DFT results

At the r²SCAN+U level, FeThI4Cl2 (C2/m) shows a formation energy of -1.32 eV per atom.

At the DFT (r2SCAN) level, La3Lu4Th4 (I4/mmm) shows a formation energy of 0.05 eV per atom.

At the DFT (r2SCAN) level, La3Fe2Ni13 (Cmmm) shows a largest atomic moment of 2.99 μB, a magnetisation of 0.46 T, a size of the spin polarisation at Fermi level of 42 % and a lead of parallel spins over the best other order of 31 meV per magnetic atom.

According to DFT (r2SCAN), Ce4NiSb4 (Immm) has a density of 6.71 g/cm³, an energy above competing phases of 35 meV/atom, a cohesive energy of 4.64 eV/atom and a states at Fermi level of 0.54 per eV per atom.

According to DFT (r2SCAN), Na2SrSiO4 (P2_13) has a density of 3.31 g/cm³, an energy above competing phases of 81 meV/atom and a cohesive energy of 5.14 eV/atom.

At the DFT (r2SCAN) level, TlFe2Se2 (C2/m) shows a largest atomic moment of 3.12 μB, a magnetisation of 0.00 T and a lead of parallel spins over the best other order of -78.7 meV per magnetic atom.

According to vdW-DF3-opt2, Sr3CdBr8 (R-3m) has a volume of 34.1 Å³ per atom.

According to DFT (r2SCAN), KScSiO4 (P31c) has a density of 2.51 g/cm³ and a cohesive energy of 6.08 eV/atom.

According to DFT (r2SCAN), Sm2Mg3In (R-3m) has a density of 5.23 g/cm³, an energy above competing phases of 31 meV/atom and a states at Fermi level of 0.72 per eV per atom.

According to DFT (r2SCAN), CaRu2B2 (P2/m) has a density of 6.59 g/cm³, a cohesive energy of 5.72 eV/atom and a states at Fermi level of 0.28 per eV per atom.

In the lab, Mg3BN3 (P63/mmc) shows a volume of 12.46 Å³/atom (diffraction). At the DFT (r2SCAN) level, Mg3BN3 (R-3c) shows a volume of 10.3 Å³ per atom.

In experiments on K2NiP2 (Cmcm), the volume is 24.76 Å³/atom (diffraction). At the DFT (PBE) level, K2NiP2 (Cmcm) shows a volume of 25.1 Å³ per atom.

According to HSEsol, KPdAs3 (Cmcm) has a net magnetic moment of 0.00 μB per atom.

According to r²SCAN+rVV10, Mg2Cd3S5 (R3m) has a density of 3.78 g/cm³, an energy above competing phases of 24 meV/atom and a cohesive energy of 3.42 eV/atom.

At the rev-vdW-DF2 level, YGe2SbSe6 (R3) shows a net magnetic moment of 0.00 μB per atom.

At the DFT (r2SCAN) level, LaIr2Be2 (I4/mmm) shows a shear modulus of 54 GPa and a Young's modulus of 138 GPa.

In the lab, BaSnO3 (Pm-3m) shows a smallest direct gap of 3.5 eV (single crystal, onset of direct absorption, approximate, ellipsometry) and a density of 7.24 g/cm³ (cubic, 298 K). At the hybrid DFT (HSE06) level, cubic BaSnO3 (Pm-3m) shows a computed least direct gap of 3.05 eV, a density of 7.21 g/cm³ and an energy above competing phases of -27 meV/atom.

According to DFT (r2SCAN), LiCuFe2Te2S2 (P222_1) has a volume of 22.6 Å³ per atom.

At the r²SCAN+rVV10 level, SrCu2S2 (I4/mmm) shows a density of 5.28 g/cm³ and a cohesive energy of 4.35 eV/atom.

At the DFT (r2SCAN) level, Ti6PdSb (P63/mmc) shows a density of 6.26 g/cm³, a cohesive energy of 4.69 eV/atom and a states at Fermi level of 0.688 per eV per atom.

At the DFT (r2SCAN) level, U2Fe3Si5 (Ibam) shows a formation energy of -0.42 eV per atom.

At the DFT (r2SCAN) level, Tl9CeTe6 (I4/m) shows a computed band gap of 0.74 eV.

At the DFT (r2SCAN) level, Cs2Zn3N2S (P-1) shows a density of 4.30 g/cm³, an energy above competing phases of 67 meV/atom and a cohesive energy of 2.71 eV/atom.

At the DFT (r2SCAN) level, BaHgS2 (Pmc21) shows a formation energy of -1.39 eV per atom.